Computed values

At the DFT-PBEsol level, GaB₄As₅ (Cm) shows a formation energy per atom of 0.01 eV/atom.
At the DFT-HSE06 level, ZnGa₂SiP₄ (I-42m) shows a theoretical density of 3.751 g/cm^3, a mean NN distance of 2.300 Å, a lattice parameter along the a axis of 5.435 Å, a unit-cell parameter c of 10.69 Å and an average distance from P to its 4 nearest neighbors of 2.342 Å.
At the r2SCAN+D3(BJ) level, CuAgHgGeS₃Te (P1) shows an atomic volume of 22.9 Å^3/atom.
At the BEEF-vdW level, α-molybdenum trichloride (C2/m) shows a largest on-site spin moment of 1.752 Bohr magnetons.
According to PET-OMAD-S (machine-learned potential), Ba₂AuAs (R-3m) has a C44 of 21.62 GPa, a ν (Hill average) of 0.298, a longitudinal sound velocity v_l (polycrystalline) of 2.543 km/s, an isotropic aggregate V_S of 1.365 km/s and an elastic-constant Debye temperature T_D of 137.4 K.
At the DFT-r2SCAN level, MoRu (P-6m2) (remark: without LO-TO splitting) shows a maximum zone-center phonon frequency (no LO-TO splitting) of 136 cm^-1.
According to DFT-r2SCAN, rutile tin dioxide (P4₂/mnm) ((100) in-plane biaxial strain of +0.75%) has an atomic volume of 12.2 Å^3/atom. In experiments on unstrained SnO2 (P42/mnm), the volume is 11.91 Å³/atom (diffraction).
At the PBEsol+D3(BJ) level, MgCdZnSe₃ (P3m1) shows a directionally averaged hole effective mass (harmonic mean) of 0.293 mₑ.
At the MS1 level, Gd₂Rh₆BC (Fm-3m) shows an atomic volume of 14.5 Å^3/atom.
At the DFT-PBEsol level, rhombohedral bismuth (R-3m) (+1.5% strain applied along the [1-100] axis) shows a frequency of the lowest Γ-point optical mode (negative values denote imaginary frequencies) of 58.91 cm^-1.
According to rev-vdW-DF2, tetragonal tungsten trioxide (P4/ncc) (-1.5% strain applied along the [110] axis) has a calculated E_g^dir of 1.275 eV. As measured, unstrained WO3 (P21/c) has a smallest direct gap of 3.5 eV (direct optical gap, photoelectrochemical).
According to DFT-HSE06, Hf₃NbCN₃ (Pm-3m) has a formation energy per atom of -1.44 eV/atom.